DFT results

SevenNet-l3i5 (machine-learned potential) run on Sb2Se2Te [R-3m], Ge substituting for Sb, under +3% of biaxial strain in the (0001) plane (on the ordered crystal's own axes), 1 in 14 (remark: doubtful: it includes the strain energy of another functional's geometry) finished: substitution energy = 0.1 eV
DFT-PBE run on BeCdSi2P4 [No. 82], neutral Si_Be, 32 atoms per supercell finished: mean radial displacement of the defect's first coordination shell (positive outward) = 0.058 Å, largest displacement of a host atom = 0.064 Å
GLLB-SC run on Sn3GeSi8 [No. 5] finished: hole effective mass mh* harmonically averaged over directions = 0.169 m₀
revPBE+D3(BJ) run on Cd3Se2Te [No. 156], Sb_Te, on 1 of 4 sublattice sites (remark: doubtful: the moment doesn't fit the electron count, so bands are partly filled on this k-mesh) finished: total spin magnetic moment of the cell = 0.556 Bohr magnetons, maximum local spin moment = 0.278 Bohr magnetons
DFT-PBEsol run on Ge2Sb2Te5 [Cm], (010) surface, 9.0 Å film finished: work function = 4.6 eV [measured: Ge2Sb2Te5 (metastable rock salt, Fm-3m): work function 5.1 eV (film, (111) face, laser photoemission)]
PET-OMAD-S+D3(BJ) (machine-learned potential) run on HfSn2S4Se2 [Cm], sheet, 2 layers finished: energy of cleavage = 0.6 J/m^2
DFT-PBEsol run on TiTaRu2 (110) [No. 123], 8.7 Å thick film (remark: doubtful) finished: electronic DOS in a window of about ±0.2 eV centered on the Fermi energy = 0.748 states/eV per atom
rSCAN run on cubic SrTiO3, La_Sr, on 1 of 8 sublattice sites (remark: doubtful: it includes the strain energy of another functional's geometry) finished: substitution energy = -1.2 eV
MACE-MPA-0 (machine-learned potential) run on Mn4CoNiCu2Sb4 [No. 121] finished: formation energy from the elements = -0.1 eV/atom
DFT (LDA) run on Cu5Ag3 [I4/mmm] (remark: doubtful: the cell and its end members may not have kept one structure) finished: alloy formation energy referenced to the Fm-3m phases of silver and copper = 105.2 meV atom⁻¹
LDA (VWN) run on CdI2-type CoO2 finished: electronic DOS in a window of about ±0.2 eV centered on the Fermi energy = 0.928 states/eV per atom, average Fermi velocity = 1.586 10⁵ m/s, spin polarisation in the vicinity of the Fermi level = -36.40 %, maximum local spin moment = 0.475 Bohr magnetons
DFT-r2SCAN run on AcN [No. 186] finished: atomic volume = 25 Å³ per atom